DFT results

compound	symmetry	case	theory	remark	result	expt.
Ag6Co intermetallic	No. 148	-	r²SCAN	doubtful: two programs disagree under PBEsol	D(E) averaged from about 0.2 eV below to about 0.2 eV above EF 0.302 states/eV per atom	-
CaInCl6 (calcium indium chloride)	No. 225	-	LDA	-	D(E) averaged from about 0.2 eV below to about 0.2 eV above EF 1.018 states/eV per atom; Voigt–Reuss–Hill shear modulus 8.27 GPa; modulus of elasticity (Hill average) 22.90 GPa; second-order elastic constant C11 84.18 GPa; second-order elastic constant C12 7.71 GPa; second-order elastic constant C44 0.55 GPa	-
LuScCu2O2Se2	No. 99	at 10 GPa	HSE06	-	lattice constant a 3.676 Å; c-axis length 8.381 Å; volumetric mass density 7.872 g/cm³; ⟨dNN⟩ 2.271 Å; minimum first-shell distance around Lu 2.171 Å; largest Lu–ligand distance in the first coordination shell 2.171 Å	-
VTi5C6 (vanadium titanium carbide)	No. 12	+1.5% biaxial strain in the (100) plane, other dimensions held	PBEsol	-	calculated bandgap energy 0.00 eV	-
Mg2YSbO6	No. 146	+2.4% shear strain between [0001] and [1-100]	HSE06	-	⟨dNN⟩ 2.019 Å; minimum first-shell distance around Mg 2.013 Å; largest Mg–ligand distance in the first coordination shell 2.258 Å	-
anatase HfO2	-	-	PBEsol	-	atomic volume 13.7 Å3/atom	HfO2 (P21/c): volume 11.53 Å³/atom (diffraction)
WIr4 intermetallic	No. 87	on the lattice of WAu4	r2SCAN-L	-	D(E) averaged from about 0.2 eV below to about 0.2 eV above EF 1.051 states/eV per atom	-
LiCd2AlSe4 (lithium cadmium aluminum selenide)	No. 82	-	LDA	-	atomic volume 24.3 Å3/atom	-
PtFeP2 (platinum iron phosphide)	No. 11	on the lattice of RuFeP2	PBEsol	-	⟨dNN⟩ 2.236 Å; Pt-site bond length averaged over the 12 nearest neighbours 2.666 Å	-
AuCu5Sn6 intermetallic	No. 12	+6.75% shear strain between [001] and [010]	PBEsol	-	D(E) averaged from about 0.4 eV below to about 0.4 eV above EF 0.354 states/eV per atom; tangential stress 1.784 GPa	-
C14H10Al2Cl4O4	No. 2	-	rVV10	-	atomic volume 13.0 Å3/atom	volume 13.42 Å³/atom (100 K, diffraction)
Ba4SnGe3O12	No. 1	+1% biaxial strain in the (001) plane	vdW-DF2	-	calculated min. direct gap 3.086 eV	-
cinnabar (HgS)	-	-	HSE06+D3	doubtful: two programs disagree under rev-vdW-DF2	calculated min. direct gap 2.615 eV	band gap 2.1 eV (cinnabar (alpha), direct)
Heusler TiCo2Ga	-	-	HSE06	doubtful	D(E) averaged from about 0.2 eV below to about 0.2 eV above EF 0.358 states/eV per atom; spin polarization P close to the Fermi level 7.30 %; max. atomic spin moment ms 1.159 μB	-
Fe6Al2O (iron aluminum oxide)	No. 225	-	PET-OMat-S (machine-learned potential)	without LO-TO splitting	highest phonon wavenumber at q = 0 (without LO–TO splitting) 314 cm^-1	-
monoclinic benzene (C6H6)	-	at 1 GPa	DD-r2SCANH	-	calculated min. direct gap 6.881 eV	-
CaMgPd2Si2	P-3m1	-	r²SCAN	-	lattice constant a 4.235 Å; c-axis length 7.039 Å; volumetric mass density 5.063 g/cm³; ⟨dNN⟩ 2.626 Å	-
Na2TcFCl5	No. 107	-	SevenNet-0 (machine-learned potential)	doubtful: it relaxed to a cell whose proportions differ from the given one's by over 8%	atomic volume 24.8 Å3/atom	-
Ba2PH	No. 129	-	LDA	-	calculated min. direct gap 0.572 eV	-
C49 ZrSi2	-	-	LDA	-	D(E) averaged from about 0.2 eV below to about 0.2 eV above EF 0.224 states/eV per atom	-
C3H12InN	No. 160	-	RS-DDH	-	calculated min. direct gap 7.701 eV	-
Cr4AuGeC2	P-6m2	-	PBEsol	-	lattice constant a 2.877 Å; c-axis length 12.43 Å; volumetric mass density 9.345 g/cm³; ⟨dNN⟩ 2.124 Å	-
Ba4Zn6TlCdSn8	No. 121	-	PET-OMat-S (machine-learned potential)	-	atomic volume 27.8 Å3/atom	-
NiNb2O6 (nickel niobium oxide)	No. 136	-	PBEsol	-	formation enthalpy -2.25 eV/atom	-